Calculated properties

Compound  Space group  Case  Functional  Remark  Highest phonon wavenumber at q = 0 (without LO–TO splitting) [cm-1]  experiment
InLiMg2Se4  Cm, no. 8  -  PBEsol  without LO-TO splitting  367  -
Bi3Cs3Te2SSe3  Cm, no. 8  -  HISS  without LO-TO splitting  255  -
ZnNb2  I4/mcm, no. 140  -  PBEsol  without LO-TO splitting  288  -
Ta2BP  P63/mmc, no. 194  -  PET-OMAD-S (machine-learned potential)  without LO-TO splitting  667  -
CsRhTe2  R-3m  -  PET-OMat-S (machine-learned potential)  without LO-TO splitting  190  -
Rh2O3(II)-type indium sesquioxide  -  +4.5% biaxial strain in (001), no Poisson relaxation  r2SCAN  without LO-TO splitting  566  unstrained In2O3 (cubic bixbyite, Ia-3): highest zone-centre phonon 636.2 cm⁻¹ (single crystal, 10 K, Raman spectroscopy)
MoNbTaP3  Cm, no. 8  -  PBEsol  without LO-TO splitting  417  -
Al8CoSc2  P4/mmm, no. 123  -  PBEsol  without LO-TO splitting  387  -